Simulation summary

crystal, space group, system, functional, remark, volume [Å^3/atom], experiment
HfTiNb2N4, Pmm2, -, r2SCAN, -, 11, -
Cs2Li2SiO4, P-1, -3.6% biaxial strain in the (100) plane, PBE, -, 16, -
GeSi₂N₄, Imma, +1.6% isotropic strain within the (001) plane, SevenNet-l3i5 (machine-learned potential), -, 9, -
rhombohedral Sb, -, -, r2SCAN, -, 31, "volume = 30.21 Å³/atom (299 K, diffraction)"
Al5As4Sb, I-4m2, +1% biaxial strain in the (001) plane, PBEsol, -, 24, -
Pb₃C₂Ge, P3m1, -, PET-OMAD-S (machine-learned potential), -, 22, -
KHgSb, P6₃/mmc, -3% axial strain in the [11̄00] direction, PET-OMAD-S (machine-learned potential), -, 33, -
BaAg₄PSb, R3m, -, PBE, -, 24, -
ScGaAlN₃, I4mm, -3% isotropic strain within the (001) plane, LDA, -, 9, -
ordered Hf₀.₇₅Zr₀.₂₅C, R3̄m, -, PET-OMat-S (machine-learned potential), -, 13, -
ordered In₀.₂₅Ga₀.₂₅Al₀.₅As₀.₇₅Sb₀.₂₅, P2₁, at a pressure of 3 GPa, PET-MAD-S 1.6 (machine-learned potential), -, 25, -
MoSSe, P6̄m2, +1% isotropic strain within the (0001) plane, GFN1-xTB (tight binding), doubtful: it relaxed to a cell whose proportions differ from the given one's by over 8%, 19, -
ordered InP₀.₅As₀.₅, R3m, -, PBE, -, 28, -
AlCu, P-6m2, -1% uniaxial strain along [1-100], EAM (force field), -, 13, unstrained AlCu (C2/m): volume = 14.03 Å³/atom (diffraction)
TaMo₂C₃, P6̄m2, +0.8% axial strain in the [0001] direction, PET-OMat-S (machine-learned potential), -, 11, -
cubic RbPbBr₃, Pm3̄m, -, PBEsol, -, 40, -
CuTiO2, R-3m, +4.5% biaxial strain in the (0001) plane, PET-OMat-S (machine-learned potential), -, 12, -
GeSi₂O₆, C2, +2% isotropic strain within the (001) plane, PBEsol, -, 14, -
mullite-type Bi₂Al₄O₉, -, -1% isotropic strain within the (001) plane, PBEsol, -, 12, unstrained Bi2Al4O9 (Pbam): volume = 11.91 Å³/atom (diffraction)
HgBe₂SeTe₂, Imm2, -, PET-MAD-S 1.6+D3(BJ) (machine-learned potential), -, 24, -
ordered CuIn₀.₅Al₀.₅Se₂, P3̄m1, -, PET-MAD-S 1.6 (machine-learned potential), -, 24, -
Mg₂ZnO₃, P3̄m1, -, PBEsol, -, 11, -
Sc₂Ti₂O₇, C2/m, -0.75% axial strain in the [100] direction, PBEsol, -, 13, -
ordered Sn₀.₃₇₅Si₀.₁₂₅Ge₀.₅, Cm, -, GFN1-xTB (tight binding), -, 27, -
Ge₂SbAsTe₅, P3m1, -, rev-vdW-DF2, -, 29, -
EuAl₂, Fd3̄m, -, SevenNet-0 (machine-learned potential), -, 22, -
ordered Hf₀.₅Zr₀.₅TaSi₂, Pmm2, +1% isotropic strain within the (001) plane, rev-vdW-DF2, -, 17, -
SnPbGe₂, P4̄m2, -, PBEsol, -, 30, -
Mg6CdZnO8, P2/m, +1.5% biaxial strain in the (010) plane, PET-MAD-S 1.6 (machine-learned potential), -, 10, -
In2PSb, P4/mmm, -, PET-OMat-S (machine-learned potential), -, 25, -
Al₂O₃, Pnnm, at a pressure of 8 GPa, MACE-MPA-0 (machine-learned potential), -, 11, Al2O3 (R-3c) at ambient pressure: volume = 8.50 Å³/atom (diffraction)
NiMn₂Zn, P4/mmm, -, AM05, -, 12, -